Ag₂GeHgS₃Te (Cm, #8) by PBEsol (remark: without LO-TO splitting) -> highest zone-center phonon 359 cm-1
AgAuCs₁₀O₄Te₂ (I4/mmm, #139) by HSE06 (remark: doubtful: it includes the strain energy of another functional's geometry) -> energy of mixing from Cs5AgO2Te and Cs5AuO2Te in the P4/mmm structure 0.183 meV/atom
strontium platinum arsenide SrPt₂As₂ (P2₁/c, #14) by HSE06 (remark: doubtful: it includes the strain energy of another functional's geometry) -> formation energy -0.90 eV/atom
iron tantalum niobium sulfide FeTaNbS₆ (P1, #1) by vdW-DF-cx -> energy of mixing from FeTa2S6 and FeNb2S6 in the Cm structure -0.245 meV/atom
W-Pt-Zn compound WPt₅Zn₄ (P4/mmm, #123), (101) slab, 11.0 Å slab by r2SCAN -> surface energy 2.02 J/m2
La-Rh-Ni-Sn compound La₃RhNi₂Sn₃, film with its surfaces parallel to the (10-10) planes, ~13 Å thick, indexed on the ordered crystal's axes by SG4 -> work function 2.60 eV
francium silver gallium fluoride Fr₂AgGaF₆ (Fm-3m, #225), Pb atom occupying a Ga lattice site, substitution level 1/4 by HSE06 (remark: doubtful: it includes the strain energy of another functional's geometry) -> substitution energy 3.65 eV
Ca-Y compound CaY₃ (P-6m2, #187) by r2SCAN -> density of states within about 0.2 eV of the Fermi level 1.697 states/eV per atom, mean Fermi velocity 1.346 10⁵ m/s
potassium silver zirconium selenide KAg₃ZrSe₄ (P-43m, #215) by LDA -> formation energy -0.68 eV/atom
Ta-Mo compound Ta₂Mo₁₃ (P-1, #2), neutral Mo vacancy (site 4 of 7), Mo-rich environment, 30 atoms per supercell by HSE06 (remark: doubtful: it includes the strain energy of another functional's geometry) -> formation energy 4.21 eV
Ru-Cu-Al compound Ru₂CuAl₃ (P4/nmm, #129), (100) slab, 4.2 Å slab by PBEsol -> density of states within about 0.2 eV of the Fermi level 0.762 states/eV per atom
2H-Te₂W, free-standing 2D crystal, N = 2 layers by r2SCAN+rVV10 -> cleavage energy 0.38 J/m2
zinc phosphide ZnP₂ (Pna2₁, #33), (100) slab, 9.2 Å slab by PBEsol+D3(BJ) -> electron affinity 3.74 eV
barium magnesium oxide BaMgO₂ (P4/nmm, #129), (100) slab, 9.8 Å slab by r2SCAN -> electron affinity 0.99 eV
Hf-Pd-In compound HfPdIn (P-62m, #189), (10-10) slab, 13.1 Å slab by PBEsol -> work function 4.34 eV
Hf₂Se₅Te₃Ti₂ (Pm, #6), free-standing 2D crystal, 1L by LDA -> density of states within about 0.2 eV of the Fermi level 0.346 states/eV per atom
CdGe₂O₆Zn (C2/c, #15) by SevenNet-0 (machine-learned potential) -> lowest optical phonon at the zone centre (negative if imaginary) 61.16 cm⁻¹
magnesium gold phosphide MgAuP (P3m1, #156), (11-20) slab, 8.2 Å slab by HSE06 -> theoretical band gap 0.66 eV
Mo₄S₂SeTe₅ (Pm, #6) by r2SCAN+rVV10 -> volume 23.2 Å³/atom
Nb8Au (I4/mmm), (110) surface, 6.8 Å film by HSE06 -> density of states within about 0.2 eV of the Fermi level 0.888 states/eV per atom
L12 HfRh₃ by PBEsol -> volume 14.8 Å³/atom [experimental value: volume = 14.96 Å³/atom (diffraction)]
MoCo3Si3Ge (P1) by PET-OMat-S (machine-learned potential) -> formation energy -0.33 eV/atom
GeO₅Y₂ (C2/c, #15) by HSE06 -> lattice constant a 14.82 Å, lattice constant b 6.860 Å, lattice constant c 10.52 Å, β of the conventional cell 121.8 ° [experimental value: b = 6.829 Å (300 K, powder XRD, on the paper's own axes)]
Ru-Pt compound Ru₅Pt₄ (I4/mmm, #139), (001) slab, 7.6 Å slab by mBEEF (remark: doubtful: it includes the strain energy of another functional's geometry) -> surface energy 2.72 J/m2